Task: estimate the RS-DDH result for SrZnO$_2$ in Cmcm.
Answer: calculated minimum direct energy gap 4.546 eV
Measurements on SrZnO2 (Pnma) find a band gap of 3.95 eV (nanostructure, optical absorption edge).

Q: What does HSE give for Ge4Sb2Te7 in R-3m?
A: The calculated minimum direct energy gap is 0.643 eV.